First-principles data

Q: What does r2SCAN+rVV10 give for the (11-20) surface plane of NaScS2 in R-3m (film 5.6 angstroms in thickness)?
A: The calculated band gap is 1.64 eV.

Task: estimate the DFT-HSE06 result for the (100) surface plane of MgGaAs in C2 (film 14.8 angstroms in thickness).
Answer: calculated band gap 0.48 eV

Task: estimate the DFT-r2SCAN result for the (110) surface of IrRh2Pt in P4/mmm (7.6 Å film).
Answer: calculated band gap 0.00 eV

Task: estimate the BEEF-vdW result for the (100) surface plane of ordered Mg0.2Zn0.8Se in I-4 (film 4.5 angstroms in thickness).
Answer: calculated band gap 2.10 eV

Q: What does HISS give for the (001) surface plane of Au3CuIn in Pmmn (film 15.6 angstroms in thickness)?
A: The calculated band gap is 0.00 eV.

Task: estimate the DFT-HSE06 result for the (110) surface plane of TaNbCrRu in P4mm (film 8.7 angstroms in thickness).
Answer: calculated band gap 0.00 eV

Q: What does DFT-HSE06 give for the (100) surface of Ga2AlSb3 in Cmc21 (6.5 Å film)?
A: The calculated band gap is 1.17 eV.

Q: What does AM05 give for ordered Ba0.5Sr0.5SnN2 in I-4?
A: The calculated band gap is 1.25 eV.

Task: estimate the HISS+SOC result for the (100) surface plane of Li2BaGeO4 in I-42m (film 10.8 angstroms in thickness).
Answer: calculated band gap 5.31 eV

Task: estimate the DFT-r2SCAN result for the (100) surface plane of Bi2Se2Te in Immm (film 10.6 angstroms in thickness).
Answer: calculated band gap 0.59 eV
Measurements on bulk Bi2Se2Te (alloy, R-3m) find a band gap of 0.25 eV (ARPES at 10-80 K).

Q: What does HISS give for the (100) surface plane of Na5HCl4 in I4/mmm (film 3.9 angstroms in thickness)?
A: The calculated band gap is 5.02 eV.

Q: What does HSE12s+SOC give for a (001)-oriented slab of AuBi (≈12 Å thick, Au → Cu substitution at the outermost Au sites)?
A: The calculated band gap is 0.00 eV.

Q: What does DFT-PBEsol give for the (10-10) surface of MgSc2Hf in R-3m (9.2 Å film)?
A: The calculated band gap is 0.00 eV.

Task: estimate the r2SCAN+rVV10 result for the (010) surface plane of MoNiB2 in P21/m (film 7.6 angstroms in thickness).
Answer: calculated band gap 0.00 eV

Q: What does PBEsol+D3 give for WZ GaAs?
A: The calculated band gap is 0.44 eV.
In experiments on GaAs (phase not stated), the band gap is 1.43 eV (E0 gap).

Task: estimate the DFT-HSE06 result for PtI2Br in C2/c.
Answer: calculated band gap 0.93 eV

Q: What does DFT-PBEsol give for the (110) surface of NbN in I41md (5.1 Å film) (remark: doubtful: the gap is so narrow that the bands may be crossed or inverted)?
A: The calculated band gap is 0.13 eV.
As measured, bulk NbN (Fm-3m) has a band gap of 0 eV (a metal, no gap).

Q: What does HSE06+D3(BJ) give for a sheet of VPt2S3Se3 in Cm (2 layers)?
A: The calculated band gap is 0.83 eV.

Task: estimate the HISS result for Hf3Co6B3Si2Ge in Fmm2.
Answer: calculated band gap 0.00 eV

Q: What does DFT-HSE06 give for a (110)-oriented slab of MgYPt2 (≈7 Å thick, Mg → Al substitution at the outermost Mg sites)?
A: The calculated band gap is 0.00 eV.

Q: What does revTPSS give for TiO2 in P6222?
A: The calculated band gap is 3.47 eV.
As measured, TiO2 (phase not stated) has a band gap of 3.2 eV.

Q: What does DFT (LDA) give for the (010) surface plane of CuInS2 in Pna21 (film 3.9 angstroms in thickness)?
A: The calculated band gap is 1.50 eV.
Experimentally, bulk CuInS2 (I-42d) has a band gap of 1.53 eV (bulk).

Task: estimate the HISS result for Ag2MnCr2S6 in C2/m.
Answer: calculated band gap 0.95 eV

Q: What does HSE12s give for a (001)-oriented slab of CaTiF6 (~8 Å thick)?
A: The calculated band gap is 7.62 eV.

Task: estimate the DFT-HSE06 result for Hg3Zn3Se4Te2 in Cm.
Answer: calculated band gap 0.79 eV

Task: estimate the mTASK result for Lu4Te3S4 in C2/m.
Answer: calculated band gap 2.15 eV

Q: What does HSEsol give for the (100) surface of Sc5Co in C2/m (5.1 Å film)?
A: The calculated band gap is 0.00 eV.

Q: What does HSE12 give for a (0001) film of TaNi3 (about 13 Å thick, with Co for the outermost Ni)?
A: The calculated band gap is 0.00 eV.

Task: estimate the DFT-PBEsol result for the (110) surface of Sn3AsTe2 in I4/mmm (6.1 Å film).
Answer: calculated band gap 0.00 eV

Q: What does HISS give for the (10-11) surface plane of Nb3W2Mo2 in R-3m (film 11.5 angstroms in thickness)?
A: The calculated band gap is 0.00 eV.

Q: What does DFT-r2SCAN give for the (11-20) surface plane of TaVN in P3m1 (film 4.5 angstroms in thickness)?
A: The calculated band gap is 0.00 eV.

Q: What does DFT-HSE06 give for the (101) surface plane of Ta4Mn in I4/m (film 8.6 angstroms in thickness)?
A: The calculated band gap is 0.00 eV.